{"compound": "InTiTaO₆", "space_group": "P4₂nm, tetragonal", "method": "HSE", "calculated minimum direct energy gap [eV]": 3.90, "crystallographic density D_x [g/cm^3]": 7.02, "ΔE vs. competing phases [meV/atom]": 48}
{"compound": "Y3InSb4O16", "space_group": "P2/c", "method": "a calculation of effective masses (r2SCAN on HSE06's structure, without spin-orbit coupling)", "lowest hole effective mass in any crystal direction [m0]": 5.19, "splitting between the top two valence bands at the VBM [eV]": 0.06, "smallest vertical gap to the next band up among states near the conduction band edge [eV]": 0.91, "smallest energy separation to the next band among states near the valence band maximum [eV]": 0.00, "energy separation between the CBM and the opposite-spin conduction band edge [eV]": 0.00, "depth of the highest opposite-spin valence state below the valence band maximum [eV]": 0.00}
{"compound": "Sc₂OsIn", "space_group": "Fm3̄m, cubic", "method": "DFT-LDA", "enthalpy of formation [eV per atom]": -0.44}
{"compound": "Li₂GeO₃", "space_group": "C2/c, monoclinic", "method": "PBE0", "calculated minimum direct energy gap [eV]": 7.49, "crystallographic density D_x [g/cm^3]": 4.46, "lab value": "Li2GeO3 (Cmc21): optical gap = 6.0 eV, density = 3.5 g/cm³ (single crystal, 293 K, ultrasonic velocity)"}